DFT results

Experimentally, unstrained ZrGeO4 (I41/a) has a volume of 10.41 Å³/atom (diffraction). rigid-ion Morse (force field) predicts that ZrGeO4 (space group I41/a) (+1.6% biaxial strain in the (100) plane) has a volume per atom of 10.8 Å^3/atom.
r2SCAN gives GdLaN2 (space group R-3m) a volume per atom of 17.0 Å^3/atom.